Calculated properties

[PBE+D3(BJ)] Cu1 H2 Li1 (space group I-42d), (110) face, 4.5 Å slab: electron affinity = 2.5 eV
[vdW-DF] S1 Se1 Sn1 (space group Cm): hole mass (harmonic mean over directions) = 0.744 m_e
[PBE] N3 Sc2 Y1 (space group Immm): shear modulus (Hill average) = 136.5 GPa, Young's modulus (Hill average) = 327.4 GPa, Poisson's ratio (Hill average) = 0.199, longitudinal speed of sound in a polycrystal = 8.667 km/s, transverse speed of sound in a polycrystal = 5.312 km/s, elastic Debye temperature = 749.5 K
[rSCAN] ScGaGeSiO7 (space group P1): mean electron effective mass = 0.46 electron masses
[HSE06] As1 B1 (space group P63/mmc), 2D sheet, 1-layer-thick film: ionization potential = 5.2 eV
[PBE] N2 Si1 Zn1 (space group P21/c): mean electron effective mass = 0.32 electron masses
[PBE] orthorhombic MgSiN2: lattice constant a = 5.309 Å, lattice constant b = 6.495 Å, lattice constant c = 5.027 Å, density = 3.081 g/cm³, mean distance to the nearest neighbour = 1.836 Å, shortest distance between two atoms = 1.745 Å [measured: a = 5.282, b = 6.459, c = 4.986 Å (293 K, powder XRD, on the paper's own axes), density = 3.12 g/cm³ (X-ray density, X-ray powder diffraction)]
[PBEsol] Al3 Ga1 P4 (space group P-43m): volume = 20 Å³ per atom